Calculated properties

| Formula | Symmetry | System | Theory | Remark | Result | lab value |
|---|---|---|---|---|---|---|
| hexagonal Rb2Zn3N2Te | P6/mmm | - | MACE-MPA-0 (machine-learned potential) | - | minimum optical phonon frequency ω_min at the Γ point (imaginary modes negative) -40.99 cm⁻¹ | - |
| trigonal CdHgSeTe | P3m1 | - | Stillinger-Weber (force field) | - | minimum optical phonon frequency ω_min at the Γ point (imaginary modes negative) 50.72 cm⁻¹ | - |
| Zn2BiNbN4 | Pm | +1.5% biaxial strain in the (010) plane | PET-OMAD-S (machine-learned potential) | - | volume 13.4 Å³ per atom | - |
| Ge3Si13 | Pm | -0.75% biaxial strain in the (001) plane | Tersoff (force field) | - | volume 20.3 Å³ per atom | - |
| 1T-TaSe2 | - | - | optB88-vdW | - | bulk modulus 40 GPa | TaSe2 (phase not stated): bulk modulus = 44 GPa |
| w-BN | P63mc | +1% biaxial strain parallel to (0001) | DFT (r2SCAN) | - | strain energy per atom 3.960 meV per atom; average in-plane stress (tensile positive) 10.53 GPa | - |
| B-Nb2O5 | C2/c | - | PBE0@PBE | - | calculated minimum direct energy gap 5.405 eV | Nb2O5 (orthorhombic T-phase, Pbam): band gap = 3.42 eV (powder, UV-vis spectroscopy) |
| SnReS3Se | P3m1 | -1.5% biaxial strain in the (0001) plane | PBE+D3(BJ) | - | volume 19.8 Å³ per atom | - |
| Bi3SbSe2Te4 | - | isolated sheet, ε_biax = +0.75% in plane | DFT-PBEsol | doubtful | electron affinity (EA) 4.92 eV | - |
| hexagonal SiO2 | P6222 | - | PBE+D3 | - | volume 13.8 Å³ per atom | volume = 13.23 Å³/atom (diffraction) |
| orthorhombic CuGaAsF | I212121 | - | PET-MAD-S 1.6 (machine-learned potential) | without LO-TO splitting | ω_max(Γ) 419 cm⁻¹ | - |
| cubic TiO2 | Fd-3m | - | Buckingham (force field) | - | volume 25.5 Å³ per atom | TiO2 (P42/mnm): volume = 10.40 Å³/atom (diffraction) |